DFT results

We ran DFT (r2SCAN) on SrRe2O8 in P-3 (remark: without LO-TO splitting) and found that its ω_max(Γ) is 1035 1/cm. When KLuO2 in R-3m is calculated with DFT (r2SCAN) (remark: without LO-TO splitting), the ω_max(Γ) is 503 1/cm. We ran DFT (r2SCAN) on AgPbMgF7 in Pnma (remark: without LO-TO splitting) and found that its ω_max(Γ) is 555 1/cm. We ran DFT (r2SCAN) on zinc molybdenum oxide in P2/c (remark: without LO-TO splitting) and found that its ω_max(Γ) is 878 1/cm. Experimentally, it has a highest zone-centre phonon of 878 cm⁻¹ (powder, FT-Raman). We ran r2SCAN+rVV10 on bismuth selenide iodide in P21/m (remark: without LO-TO splitting) and found that its ω_max(Γ) is 173 1/cm. Measurements on BiSeI (Pnma) find a highest zone-centre phonon of 181 cm⁻¹ (film, Raman). We ran r2SCAN+rVV10 on PdRuAs2S2 in P21 (remark: without LO-TO splitting) and found that its ω_max(Γ) is 384 1/cm. We ran r2SCAN+rVV10 on Ba(N3)Cl in P21/m (remark: without LO-TO splitting) and found that its ω_max(Γ) is 2143 1/cm. When RbK2Ba3P3 in Amm2 is calculated with r2SCAN+rVV10 (remark: without LO-TO splitting), the ω_max(Γ) is 240 1/cm. When Na2PdAs2 in Cmcm is calculated with DFT (r2SCAN) (remark: without LO-TO splitting), the ω_max(Γ) is 289 1/cm. When HoVO4 in I41/a is calculated with DFT (PBEsol) (remark: without LO-TO splitting), the ω_max(Γ) is 834 1/cm. Measurements on HoVO4 (I41/amd) find a highest zone-centre phonon of 891 cm⁻¹ (Raman). We ran DFT (r2SCAN) on CsWO2F3 in Imma (remark: without LO-TO splitting) and found that its ω_max(Γ) is 1016 1/cm. We ran r2SCAN+rVV10 on magnesium difluoride in I41/amd (remark: without LO-TO splitting) and found that its ω_max(Γ) is 541 1/cm. When MgF2 (P42/mnm) is measured, the highest zone-centre phonon is 515 cm⁻¹ (polarized Raman scattering at room temperature). When Cs2SrTa2O7 in C2/c is calculated with DFT (r2SCAN) (remark: without LO-TO splitting), the ω_max(Γ) is 894 1/cm. We ran r2SCAN+rVV10 on CsPb3LaTe5 in R3m (remark: without LO-TO splitting) and found that its ω_max(Γ) is 153 1/cm. When strontium orthogermanate in Pna21 is calculated with DFT (r2SCAN) (remark: without LO-TO splitting), the ω_max(Γ) is 793 1/cm. We ran DFT (r2SCAN) on thorium orthosilicate in I41/amd (remark: without LO-TO splitting) and found that its ω_max(Γ) is 921 1/cm.